Computed values

| formula | symmetry | case | experiment | method | remark | net magnetic moment μ [Bohr magnetons per atom] |
|---|---|---|---|---|---|---|
| GdAsO4 | I41/amd | - | - | DFT (r2SCAN) | - | 1.2 |
| Cu2Co | Cmcm | - | - | HISS | - | 0.6 |
| AlCo3 | Fm-3m | - | - | DFT (LDA) | - | 0.9 |
| Fe2NbMg | Fm-3m | - | - | DFT-PBEsol | - | 0.2 |
| full-Heusler Co2FeSi | - | - | saturation moment per atom = 1.468 μB | DFT-PBEsol | - | 1.3 |
| FeMn4 | I4/m | - | - | rMS-RPBEl | - | 1.1 |
| InCrFBrCl | Pmmm | 1 + 1 superlattice | - | DFT-PBEsol | - | 0.8 |
| CoFe3 | Pmmn | - | Fe0.75Co0.25 (alloy, Im-3m): saturation moment per atom = 2.45 μB (magnetization) | hybrid DFT (HSE06) | doubtful: it relaxed to a cell whose proportions differ from the given one's by over 8% | 2.7 |
| InNiCoCd | F-43m | - | - | WC | not the ground state | 0.2 |
| PbCo3Ca2 | R-3m | - | - | DFT-PBEsol | - | 0.6 |
| Ag2AlFeCl6I2 | P1 | 1 + 1 superlattice | - | DFT-PBEsol | - | 0.4 |
| NiCo | P4/nmm | periodic 2/2 multilayer | Co0.5Ni0.5 (alloy, fcc, Fm-3m): saturation moment per atom = 1.173 μB (298 K) | LDA (VWN) | - | 1.1 |
| AmI3 | P6_3/m | - | - | hybrid DFT (HSE06) | - | 1.5 |
| GaCoFeGe | P4/mmm | periodic 2/2 multilayer | - | BEEF-vdW | - | 0.1 |
| PtCo2 | Pnma | - | - | DFT-PBEsol | - | 1.3 |
| Co3Mo2Nb | P-6m2 | - | - | SOGGA11 | - | 0.2 |
| Ni4PdCoFe2 | P4/mmm | periodic 1/1 multilayer | - | WC | - | 1.3 |
| Cu4MoNbTi6 | Pmmm | periodic 2/2 multilayer | - | DFT (r2SCAN) | doubtful: it relaxed to a cell whose proportions differ from the given one's by over 8% | 0.2 |
| Al2Co2SiGe | P4mm | periodic 1/1 multilayer | - | DFT-PBEsol | doubtful | 0.0 |
| inverse Heusler CoFe2Si | - | - | saturation moment per atom = 1.22 μB (polycrystal, 5 K, SQUID magnetometry at 5 T) | DFT (LDA) | - | 1.2 |
| Fe2Pt3Co | P4/mmm | - | - | DFT-PBEsol | - | 1.5 |
| Pt2Co8WMo | P-4m2 | periodic 1/1 multilayer | - | MVS | doubtful | 1.0 |
| Ir6FeCr | Pmma | periodic 2/2 multilayer | - | DFT-PBEsol | not the ground state | 0.5 |
| CrTiLiNaSe4 | P2/m | periodic 1/1 multilayer | - | DFT (r2SCAN) | - | 0.5 |
| GaNiPt2 | I4/mmm | - | - | DFT (LDA) | - | 0.1 |
| Rh3GdC | Pm-3m | - | saturation moment per atom = 1.368 μB (cubic perovskite, ceramic, 2 K, isothermal magnetisation) | PBEsol+U+SOC | - | 1.4 |
| RuKCsI6 | F-43m | periodic 1/1 multilayer | - | DFT (r2SCAN) | - | 0.2 |
| MnLi2Br4 | Cmmm | - | - | PBEsol+SOC | - | 0.7 |
| SnVO4 | P-42_1m | periodic 2/2 multilayer | - | LAK | - | 0.2 |
| Fe2NiCo | Imm2 | - | - | DFT (r2SCAN) | - | 1.9 |
| CrVTi10 | P-62m | periodic 2/2 multilayer | - | DFT (r2SCAN) | - | 0.3 |
| Cu2NiCo | Imm2 | - | - | LDA (VWN) | - | 0.5 |